With EAM (force field), we obtain for Fe2Pt3Ni in P4/mmm, #123 an average volume per atom of 12.8 Å³/atom.
With HSE06, we obtain for ilmenite-type ZnSiO3 in R-3 an average volume per atom of 9.0 Å³/atom. When ZnSiO3 (C2/c) is measured, the volume is 11.05 Å³/atom (diffraction).
With LAK, we obtain for B2CS in I-42d, #122 an average volume per atom of 8.9 Å³/atom.
Calculations on Ag2HgSiOTe3 in Cm, #8 with HSE06 yield an average volume per atom of 28.8 Å³/atom.
With PET-OMat-S (machine-learned potential), we obtain for Sr3NiAu in C2/m, #12 an average volume per atom of 34.3 Å³/atom.
Calculations on CsKAcBiTe4 in P2/m, #10 with MACE-MPA-0 (machine-learned potential) yield an average volume per atom of 42.8 Å³/atom.
With PBEsol, we obtain for Na4InBr5 in I4/m, #87 an average volume per atom of 28.1 Å³/atom.
With HSE06, we obtain for LaSe2 in Immm, #71 an average volume per atom of 29.5 Å³/atom.